{"formula": "V₂PdSi₂", "sg": "#127", "xc": "r2SCAN", "average volume per atom [Å³/atom]": 13.3}
{"formula": "Fe₂Se₃", "sg": "#148", "xc": "PBEsol", "average volume per atom [Å³/atom]": 16.0}
{"formula": "Na₂ScFeO₄", "sg": "#10", "xc": "r2SCAN", "average volume per atom [Å³/atom]": 11.1}
{"formula": "laitakarite (Bi₄Se₃)", "sg": "#166", "case": "uniaxial [112̄0] strain of +1.2%", "xc": "vdW-DF3-opt2", "average volume per atom [Å³/atom]": 30.6, "experiment": "unstrained Bi4Se3 (R-3m): volume = 30.08 Å³/atom (diffraction)"}
{"formula": "Cd₂Zn₂SeTe₃", "sg": "#42", "xc": "PBEsol", "average volume per atom [Å³/atom]": 29.4}
{"formula": "SrAu₂B₂", "sg": "#70", "xc": "PBEsol", "average volume per atom [Å³/atom]": 16.7}
{"formula": "LaPtSbO₆", "sg": "#162", "xc": "r2SCAN", "average volume per atom [Å³/atom]": 14.1}
{"formula": "Ni3AuIn2", "sg": "P6/mmm", "xc": "PET-OMat-S (machine-learned potential)", "average volume per atom [Å³/atom]": 17.2}